## β-SiC
AM05 results
volume: 10.3 Å3/atom
experimental value: volume = 10.35 Å³/atom (diffraction)

## SnC2N2Se2 (P-1)
r2SCAN+rVV10 results
volume: 21.0 Å3/atom

## VTa<sub>7</sub> (Pmmm), -0.8% (100) biaxial strain
PET-OMat-S (machine-learned potential) results
volume: 17.6 Å3/atom

## TaLaN<sub>2</sub>O (Fmmm)
HSE06 results
remark: doubtful
direction-averaged hole mass m<sub>h</sub> (harmonic mean): 2.508 m_0